DFT (PBEsol) predicts that manganese cobalt palladium antimonide (Mn₂CoPdSb₂) in R3m (remark: doubtful: it includes the strain energy of another functional's geometry) has a heat of formation of -0.13 eV atom⁻¹. DFT (PBE) predicts that AlGaNP in Pmm2 has a heat of formation of -0.48 eV atom⁻¹. PET-MAD-S 1.6 (machine-learned potential) gives tantalum platinum sulfide (TaPtS₄) in P2/m (remark: doubtful: it includes the strain energy of another functional's geometry) a heat of formation of -0.75 eV atom⁻¹. DFT (PBE) gives Pt4SiGe3 in R3 a heat of formation of -0.37 eV atom⁻¹. PET-OMat-S (machine-learned potential) predicts that intermetallic In₃CuSn in Cm has a heat of formation of 0.07 eV atom⁻¹. MACE-MPA-0 (machine-learned potential) predicts that intermetallic FeIr₆Co in P4/mmm (remark: not the ground state) has a heat of formation of 0.00 eV atom⁻¹. DFT (PBEsol) predicts that GaIn₅N₃As₃ in Cm has a heat of formation of -0.01 eV atom⁻¹. In the lab, FeLiPO4 (Pnma) shows a formation enthalpy of -1616 kJ/mol (high-temperature drop calorimetry). DFT (PBE) gives FeLiPO₄ in Fdd2 a heat of formation of -1.91 eV atom⁻¹. In the lab, SiTi (orthorhombic, Pnma) shows a formation enthalpy of -39.2 kcal/mol. PET-MAD-S 1.6 (machine-learned potential) gives SiTi in I4̄m2 a heat of formation of -0.20 eV atom⁻¹. MACE-MPA-0+D3(BJ) (machine-learned potential) gives Hf₂S₃Se in P3m1 a heat of formation of -1.62 eV atom⁻¹. DFT (PBE) predicts that indium gallium aluminum oxide (In₂GaAlO₆) in R3 (remark: doubtful: it includes the strain energy of another functional's geometry) has a heat of formation of -1.89 eV atom⁻¹. DFT (PBE) predicts that PbHgSSe in P3m1 (remark: doubtful: it includes the strain energy of another functional's geometry) has a heat of formation of -0.22 eV atom⁻¹. MACE-MPA-0 (machine-learned potential) gives copper iron antimonide (Cu₃FeSb₂) in P4mm a heat of formation of 0.12 eV atom⁻¹. DFT (r2SCAN) gives Ni₃Ti₃Ge₂Si in P6̄ a heat of formation of -0.72 eV atom⁻¹. DFT (PBEsol) gives a 2D sheet of titanium selenide (TiSe₂) a heat of formation of -1.11 eV atom⁻¹. PET-OMAD-S (machine-learned potential) gives Ga₂In₄Sb₃As₃ in Cm a heat of formation of -0.13 eV atom⁻¹. DFT (LDA) gives tantalum niobium carbide (TaNbC₂) in C2/m a heat of formation of -0.71 eV atom⁻¹. SCAN predicts that hafnium niobium oxide (Hf₃NbO₈) in P4̄m2 (remark: doubtful: it includes the strain energy of another functional's geometry) has a heat of formation of -3.52 eV atom⁻¹. DFT (PBEsol) predicts that barium iron niobium oxide (Ba₂FeNbO₆) in Fm3̄m has a heat of formation of -2.64 eV atom⁻¹. DFT (PBE) gives scandium indium nitride (Sc₅InN₆) in Cmmm a heat of formation of -1.51 eV atom⁻¹. DFT (PBEsol) gives Zr₂CN in R3̄m a heat of formation of -1.49 eV atom⁻¹. PET-OMAD-S (machine-learned potential) predicts that GeTi₂SnS₆ in P4/mmm has a heat of formation of -0.58 eV atom⁻¹. DFT (PBE) predicts that In₂W₂BC in Amm2 (remark: doubtful: it includes the strain energy of another functional's geometry) has a heat of formation of 0.38 eV atom⁻¹. Measurements on Cu2Te (phase not stated) find a formation enthalpy of -41.8 kJ/mol (298.15 K). AM05 gives Cu2Te in Fm-3m a heat of formation of 0.30 eV atom⁻¹. LAK predicts that intermetallic PdMn in P4/mmm (remark: doubtful: it includes the strain energy of another functional's geometry) has a heat of formation of -0.34 eV atom⁻¹. DFT (PBEsol) predicts that gold zirconium sulfide (Au₄ZrS₄) in I4̄2m has a heat of formation of -0.27 eV atom⁻¹. PET-OMat-S (machine-learned potential) gives intermetallic VCo₂Pb in Fm3̄m a heat of formation of 0.29 eV atom⁻¹. DFT (PBEsol) predicts that Sn₂GeSiO₈ in Imm2 (remark: doubtful: it includes the strain energy of another functional's geometry) has a heat of formation of -1.92 eV atom⁻¹. DFT (PBE) gives barium silicide (BaSi₆) in Cmcm a heat of formation of -0.09 eV atom⁻¹. PET-MAD-S 1.6 (machine-learned potential) predicts that SiSn in R3m has a heat of formation of 0.19 eV atom⁻¹. DFT (LDA) predicts that AlInAsP in Pmm2 (remark: doubtful: it includes the strain energy of another functional's geometry) has a heat of formation of -0.34 eV atom⁻¹. TPSS predicts that scandium lead boride (ScPb₃B₃) in R3m (remark: doubtful: it includes the strain energy of another functional's geometry) has a heat of formation of 0.71 eV atom⁻¹.